Calculations on MgCdZn2O4 (space group P-4m2) (1 + 1 superlattice) with HSE06@PBE yield a theoretical band gap of 2.30 eV.
Calculations on SrPbBiTaO<sub>6</sub> (space group Amm2, #38) (SL with (m, n) = (2, 2)) with HSEsol yield a theoretical band gap of 2.26 eV.
Calculations on a 2D slab of BiSbSe<sub>2</sub>Te (2L, parallel, top-layer Se over bottom-layer Bi) with r2SCAN+D3(BJ) yield a theoretical band gap of 1.03 eV.
Calculations on Mg3AsP (space group Cmme) (1 + 1 superlattice) with GGA-PBE yield a theoretical band gap of 0.53 eV.
With WC, we obtain for PdNiSeTe (space group P3m1) a theoretical band gap of 0.00 eV.
With DFT-LDA, we obtain for LuAuSn (space group P6<sub>3</sub>mc, #186) a theoretical band gap of 0.00 eV.
In the lab, TiO2 (P42/mnm) shows a band gap of 3.05 eV (rutile, 298 K). Calculations on rutile (titanium dioxide) with PBE0 yield a theoretical band gap of 4.02 eV.
Calculations on NbWMo<sub>2</sub>C<sub>2</sub>Si<sub>2</sub> (space group P3m1, #156) (SL with (m, n) = (1, 1)) with GGA-PBEsol yield a theoretical band gap of 0.00 eV.
With GGA-PBEsol, we obtain for LiCdB<sub>2</sub> (space group P-6m2, #187) (SL with (m, n) = (1, 1)) a theoretical band gap of 0.00 eV.
With PBE+D2, we obtain for ordered SnSe<sub>0.5</sub>S<sub>1.5</sub> (space group C2, #5) a theoretical band gap of 1.74 eV.
Experimentally, BaTiO3 (Pm-3m) has a band gap of 3.41 eV (thermal gap from high-temperature equilibrium conductivity (above 600 C), conductivity minimum vs PO2). With r²SCAN, we obtain for cubic BaTiO3 (space group Pm-3m) a theoretical band gap of 2.31 eV.
Calculations on a 2D slab of ZrSeTe (2L, parallel, top-layer Te over bottom-layer Se) with HSEsol yield a theoretical band gap of 0.54 eV.
With HSE06@PBE, we obtain for BeBrCl (space group Ima2, #46) (SL with (m, n) = (1, 1)) a theoretical band gap of 7.01 eV.
Calculations on ordered GeS<sub>0.75</sub>SeTe<sub>0.25</sub> (space group P3m1, #156) with r²SCAN yield a theoretical band gap of 0.00 eV.
When Ba0.5Sr0.5TiO3 (alloy, Pm-3m) is measured, the optical gap is 3.96 eV (film). With GGA-PBE, we obtain for BaSrTi2O6 (space group P4/mmm) (1 + 1 superlattice) a theoretical band gap of 1.83 eV.
Calculations on TiMoSe<sub>2</sub>S<sub>2</sub> (space group P-6m2, #187) (SL with (m, n) = (2, 2)) with rev-vdW-DF2 yield a theoretical band gap of 0.00 eV.
Calculations on a 2D slab of ordered GaTe<sub>0.5</sub>Se<sub>0.5</sub> (bilayer, 0° twist, Te at the hollow site) with LDA+SOC yield a theoretical band gap of 0.56 eV.
With rSCAN, we obtain for NaAgSe (space group P4/mmm, #123) (SL with (m, n) = (2, 2)) a theoretical band gap of 0.38 eV.
Calculations on half-Heusler MgCuSn with r²SCAN yield a theoretical band gap of 0.00 eV.
Calculations on Sn2STe (space group Pm) with HSE yield a theoretical band gap of 0.57 eV.
Calculations on a 2D slab of lead iodide (PbI<sub>2</sub>) with HSE03 yield a theoretical band gap of 3.15 eV.
Calculations on a 2D slab of GeSb<sub>2</sub>STe<sub>3</sub> (bilayer, one layer rotated by 180°, Te directly above Te) with DFT-LDA yield a theoretical band gap of 0.00 eV.
Calculations on palladium(II) bromide (PdBr<sub>2</sub>) (space group C2/c, #15) with B3LYP yield a theoretical band gap of 2.00 eV.
With HSE, we obtain for a 2D slab of tin disulfide (SnS<sub>2</sub>) (bilayer, one layer rotated by 180°, S directly above S) a theoretical band gap of 2.30 eV.
With HSE, we obtain for ordered CdTe<sub>0.25</sub>S<sub>0.25</sub>Se<sub>0.5</sub> (space group P3m1, #156) (SL with (m, n) = (1, 1)) a theoretical band gap of 0.65 eV.
With HSE, we obtain for a sheet of FeBr2 (two layers, parallel, Br over a deeper Br) (remark: doubtful: the run may have ended in a false, metastable or unconverged electronic or spin state) a theoretical band gap of 0.00 eV.
With WC, we obtain for Ti<sub>2</sub>AgCu (space group P4mm, #99) a theoretical band gap of 0.00 eV.
With HSE03, we obtain for a sheet of GeBiSbS4 a theoretical band gap of 0.35 eV.
Experiment gives KTaO3 (perovskite) a band gap of 3.5 eV (indirect). With DFT-LDA, we obtain for KTaO3 (space group Amm2) a theoretical band gap of 2.03 eV.
In experiments on Mg0.5Zn0.5O (alloy, P63mc), the band gap is 4.5 eV (film). Calculations on ordered Mg<sub>0.5</sub>Zn<sub>0.5</sub>O (space group P-4m2, #115) with PW91 yield a theoretical band gap of 2.12 eV.
With r2SCAN+rVV10, we obtain for a sheet of MoS2 (two layers, turned 180°, S over S) a theoretical band gap of 1.66 eV.
Calculations on ordered Ta<sub>0.5</sub>Nb<sub>0.5</sub>WS<sub>2</sub>Se<sub>2</sub> (space group Pm, #6) (SL with (m, n) = (2, 2)) with r²SCAN yield a theoretical band gap of 0.00 eV.